DFT results

Formula; Space group; System; experimental value; Theory; Remark; Result
LaNiCuSi₂; P4/nmm; -; -; r2SCAN; -; "a 4.115 angstrom; length of lattice vector c 9.743 angstrom; theoretical density 6.388 g/cc; mean nearest-neighbor separation 2.536 angstrom; average nearest-neighbor distance around Ni (CN = 5) 2.361 angstrom"
tetrataenite (NiFe); -; -; NiFe (alloy, Fm-3m): Debye temperature = 419 K (from elastic constants, from low-temperature single-crystal elastic constants); r2SCAN; -; "speed of sound (shear waves, polycrystal) 3.067 km s⁻¹; Debye temperature (elastic) 457.4 K"
SnPbTe₂; P4/mmm; periodic 1/1 multilayer; -; LMBJ; -; calculated VBM–CBM gap 0.3 eV
2H-Ag; -; -; Ag (phase not stated): bulk modulus = 103.6 GPa (293 K, cubic, from single-crystal elastic constants); PBEsol; -; bulk modulus B0 118 GPa
Au₂AgIn; Pmmn; -; -; PET-OMAD-S (machine-learned potential); -; "G_Hill 22.58 GPa; VRH Young's modulus 63.50 GPa; VRH Poisson's ratio 0.406; longitudinal wave speed cL in a polycrystal 3.147 km s⁻¹; speed of sound (shear waves, polycrystal) 1.253 km s⁻¹; Debye temperature (elastic) 161.9 K"
Hf₂RuRh; P4/mmm; periodic 2/2 multilayer; -; r2SCAN; -; volume per atom 17 Å³ per atom
Al2SeSBr2; Pm; -; -; G0W0+BSE; -; median of the optical transition energies 8.221 eV
RuB₂; Pmmn; -; -; TM; -; formation energy per atom -0.3 eV atom⁻¹
Pd₂AuSn; Fm3̄m; -; -; LDA; doubtful: it includes the strain energy of another functional's geometry; formation energy per atom -0.4 eV atom⁻¹
ScWFe; Imma; -; -; SevenNet-0 (machine-learned potential); -; volume per atom 17 Å³ per atom
SnTe₂; P6₃mc; -; -; SOGGA; -; density of electronic states g(E) within roughly 0.4 eV on either side of the Fermi level 0.554 states/eV per atom
CuAgAlFeS₄; P2; periodic 2/2 multilayer; -; N12-SX; not the ground state; maximum site-projected spin moment 3.640 Bohr magnetons